Calculated properties

Compound  Space group  Theory  Result  experiment
YNiAl2  Cmcm  RPBE  formation energy -0.6 eV/atom  -
rock-salt YN  -  vdW-DF-cx  volume 14 Å³/atom  volume = 14.65 Å³/atom (diffraction)
L12 Pd3Y  Pm-3m, no. 221  BLYP  lattice constant a 4.207 Å  a = 4.076 Å (ordered Cu3Au type)
orthorhombic VKO3  Pbcm, no. 57  r²SCAN+D4  lattice constant a 5.158 Å; lattice constant b 10.615 Å; lattice constant c 5.634 Å  a = 5.176, b = 10.794, c = 5.68 Å (diffraction, on the paper's own axes)